Q: What does DFT-LDA give for oxygen (O) [P4₂/mnm] (at p = 4 GPa)?
A: The volume per atom is 11.4 Å^3/atom.

Task: estimate the TM result for HgO₆Ta₂ [P4₂/mnm] (+1.5% biaxial strain parallel to (001)).
Answer: volume per atom 13.1 Å^3/atom

Task: estimate the SevenNet-0+D3(BJ) (machine-learned potential) result for Al₄InN₂P₃ [R3m].
Answer: volume per atom 17.0 Å^3/atom

Q: What does r2SCAN meta-GGA give for Nb₇Ta₂ [C2/m] (at p = 4 GPa)?
A: The volume per atom is 17.7 Å^3/atom.

Experimentally, unstrained Co2SnTi (Fm-3m) has a volume of 14.02 Å³/atom (diffraction).
Q: What does r2SCAN meta-GGA give for Co₂SnTi [P4/mmm] (-1% biaxial strain parallel to (001))?
A: The volume per atom is 14.1 Å^3/atom.

Q: What does MACE-MPA-0+D3(BJ) (machine-learned potential) give for neptunyl difluoride (NpO₂F₂) [R3̄m] (uniaxially strained by +1% along [112̄0])?
A: The volume per atom is 15.5 Å^3/atom.

Q: What does r2SCAN+D3(BJ) give for C₁₄H₁₄N₄Se₆ [P1̄]?
A: The volume per atom is 11.1 Å^3/atom.

Task: estimate the r2SCAN meta-GGA result for CoAlGe [I-4m2].
Answer: volume per atom 14.3 Å^3/atom

Q: What does DFT (PBEsol) give for Mg3Zn3S4Te2 [P3m1]?
A: The volume per atom is 23.8 Å^3/atom.

Task: estimate the rev-vdW-DF2 result for PbPdS₄ [P2/m].
Answer: volume per atom 19.6 Å^3/atom

Task: estimate the DFT-LDA result for LiCuBi2O2S2 [P-4m2].
Answer: volume per atom 15.6 Å^3/atom

Q: What does DFT (PBEsol) give for ilmenite-type ZnSnO3 [R-3] (-2% uniaxial strain along [0001])?
A: The volume per atom is 11.3 Å^3/atom.

Q: What does MACE-MPA-0 (machine-learned potential) give for Cu₅Ni₄ [I4/mmm]?
A: The volume per atom is 11.5 Å^3/atom.

Experimentally, C6H8N10O10 (P-1) at ambient pressure has a volume of 10.11 Å³/atom (173 K, diffraction).
Q: What does rVV10 give for C6H8N10O10 [P-1] (at 1.5 GPa)?
A: The volume per atom is 9.3 Å^3/atom.

Experimentally, unstrained TaS2 (P63/mmc) has a volume of 19.18 Å³/atom (diffraction).
Q: What does rVV10 give for 2H-TaS2 [P63/mmc] (+0.5% biaxial strain in the (0001) plane)?
A: The volume per atom is 20.0 Å^3/atom.

Q: What does PET-MAD-S 1.6 (machine-learned potential) give for BaYCu2Sn2 [P-3m1]?
A: The volume per atom is 25.5 Å^3/atom.

Q: What does WC give for BiHg₃I₃ [Pm]?
A: The volume per atom is 38.8 Å^3/atom.

Q: What does r2SCAN meta-GGA give for Nb₃W₂ [I4/mmm]?
A: The volume per atom is 17.0 Å^3/atom.

Task: estimate the r2SCAN meta-GGA result for La3Ru2Ge3 [C2/m] (-1% biaxial strain in the (010) plane).
Answer: volume per atom 23.3 Å^3/atom

Q: What does PET-MAD-S 1.6 (machine-learned potential) give for Al₅NiRu₄ [C2/m] (uniaxially strained by +3% along [010])?
A: The volume per atom is 13.2 Å^3/atom.

Task: estimate the r2SCAN meta-GGA result for Sr3MoSe6 [C2/m].
Answer: volume per atom 29.6 Å^3/atom

Q: What does rMS-RPBEl give for Ni₄VY [F4̄3m] (remark: not the ground state)?
A: The volume per atom is 13.8 Å^3/atom.

Q: What does HSE06+D3 give for PCl5 [P21/c]?
A: The volume per atom is 30.6 Å^3/atom.

Q: What does r2SCAN meta-GGA give for double perovskite La₂LiNbO₆?
A: The volume per atom is 12.9 Å^3/atom.

Task: estimate the DFT (PBEsol) result for Ni₃O₇Zn [R3̄] (+1% biaxial strain parallel to (0001)).
Answer: volume per atom 10.1 Å^3/atom

Q: What does r2SCAN+D3(BJ) give for SnMo2S4Te2 [P3m1]?
A: The volume per atom is 22.4 Å^3/atom.

Experimentally, Ni2SiO4 (Fd-3m) at ambient pressure has a volume of 9.30 Å³/atom (296 K, diffraction).
Q: What does rigid-ion Morse (force field) give for γ-dinickel orthosilicate (at p = 10 GPa)?
A: The volume per atom is 9.1 Å^3/atom.

Task: estimate the PET-OMat-S (machine-learned potential) result for Ni₃Pt₅Si₄ [I4̄2m] (I4̄2m-type order, 75% pairs of dissimilar atoms).
Answer: volume per atom 14.6 Å^3/atom

Task: estimate the r2SCAN meta-GGA result for Ti3VAl2N2 [P3m1].
Answer: volume per atom 12.7 Å^3/atom

Experiment gives TaCo2 (Fd-3m) at ambient pressure a volume of 12.59 Å³/atom (diffraction).
Q: What does MACE-MPA-0 (machine-learned potential) give for TaCo2 [Fd-3m] (at 3 GPa)?
A: The volume per atom is 12.6 Å^3/atom.

Measurements on C18H8N4O2 (C2/m) at ambient pressure find a volume of 10.04 Å³/atom (296 K, diffraction).
Task: estimate the rVV10 result for C18H8N4O2 [C2/m] (at 1 GPa).
Answer: volume per atom 9.1 Å^3/atom

Q: What does vdW-DF give for Al₂OSr₆ [Fm3̄m]?
A: The volume per atom is 33.8 Å^3/atom.